InTaAs (C2, monoclinic) | PBEsol | volume: 18.8 Å³ per atom
YGaAl2N4 (Cm) | PET-OMat-S (machine-learned potential) | volume: 12.8 Å³ per atom
CoMo2 (Fm-3m, cubic), under an applied pressure of 4 GPa | EAM (force field) | volume: 16.7 Å³ per atom
BiAgZn2O4 (Pmc2_1, orthorhombic) | MACE-MPA-0 (machine-learned potential) | volume: 14.2 Å³ per atom
TiSi3C4 (P3m1, trigonal), under an applied pressure of 4.5 GPa | MACE-MPA-0 (machine-learned potential) | volume: 11.0 Å³ per atom
zinc-blende indium monoarsenide (F-43m, cubic), -2% isotropic strain within the (001) plane | PET-OMat-S (machine-learned potential) | volume: 29.1 Å³ per atom; vs experiment: unstrained InAs (F-43m): volume = 27.79 Å³/atom (diffraction)
RbFe4O5F (C2/m) | PBE+U | volume: 12.6 Å³ per atom
4H-barium ruthenium trioxide | PBEsol | volume: 13.2 Å³ per atom; vs experiment: BaRuO3 (R-3m): volume = 13.78 Å³/atom (diffraction)
cubic hafnium(IV) oxide | SCAN | volume: 10.7 Å³ per atom; vs experiment: volume = 11.15 Å³/atom (diffraction)
CdSnS2 (P4mm, tetragonal) | rev-vdW-DF2 | volume: 24.4 Å³ per atom
ordered SrHf0.5Zr0.5O3 (P4/mmm, tetragonal) | PBE | volume: 14.4 Å³ per atom
CrTiI6 (R3, rhombohedral) | rVV10 | volume: 34.9 Å³ per atom
PbGe9 (Imm2, orthorhombic) | PBE | volume: 25.6 Å³ per atom
RuCuBaAs2 (I-4m2, tetragonal), ε_[001] = +1%, uniaxial | SevenNet-0 (machine-learned potential) | volume: 21.7 Å³ per atom
wurtzite cadmium monoxide, +1% isotropic strain within the (11-20) plane | PBEsol | volume: 16.4 Å³ per atom; vs experiment: unstrained CdO (Fm-3m): volume = 12.94 Å³/atom (diffraction)
NbSi (Cmmm, orthorhombic) | PBEsol | volume: 15.4 Å³ per atom
ordered Sn0.25Ge0.5625Si0.1875 (P3m1, trigonal), ε_[0001] = +3%, uniaxial | GFN1-xTB (tight binding) | volume: 26.0 Å³ per atom
zinc-blende InP (F-43m), +2% biaxial strain in the (001) plane | GFN1-xTB (tight binding) | volume: 27.1 Å³ per atom; vs experiment: unstrained InP (F-43m): volume = 25.03 Å³/atom (diffraction)
Ta2NbWMo2 (Cmm2), -1% biaxial strain in the (100) plane | SevenNet-l3i5 (machine-learned potential) | volume: 16.9 Å³ per atom
SrCaGaTaO6 (I-4), +2.4% biaxial strain in the (001) plane | MACE-MPA-0 (machine-learned potential) | volume: 12.7 Å³ per atom
ZnCdAsCl (R3m, rhombohedral), under an applied pressure of 1 GPa | PBEsol | volume: 24.7 Å³ per atom
HfAs (Fm-3m) | PBEsol | volume: 19.3 Å³ per atom
ordered Zr0.5Ti0.5Si0.5Ge0.5 (Pmm2, orthorhombic) | PET-OMat-S (machine-learned potential) | volume: 17.3 Å³ per atom
ordered Sn1.5Ge0.5SiN4 (Pm, monoclinic), -1% isotropic strain within the (100) plane | PBE | volume: 13.6 Å³ per atom
WSnO5 (I4mm, tetragonal) | PET-OMat-S+D3(BJ) (machine-learned potential) | volume: 19.0 Å³ per atom
TiO2-II (Pbcn), +1% uniaxial strain along [001] | LDA | volume: 10.0 Å³ per atom; vs experiment: unstrained TiO2 (P42/mnm): volume = 10.41 Å³/atom (diffraction)
In5PSb4 (R3m), -2.25% uniaxial strain along [0001] | PET-OMAD-S (machine-learned potential) | volume: 32.3 Å³ per atom
Sn2Ru3La (P6/mmm, hexagonal) | PBE | volume: 20.4 Å³ per atom
ScSbO4 (I4_1/amd, tetragonal) | PBEsol | volume: 13.0 Å³ per atom
3C-carborundum | PET-MAD-S 1.6 (machine-learned potential) | volume: 10.3 Å³ per atom; vs experiment: volume = 10.35 Å³/atom (diffraction)
titanium monoaluminide (R-3m, rhombohedral) | MACE-MPA-0 (machine-learned potential) | volume: 16.6 Å³ per atom
magnesium silicon nitride (P3m1, trigonal), +1% isotropic strain within the (0001) plane | RPBE | volume: 11.5 Å³ per atom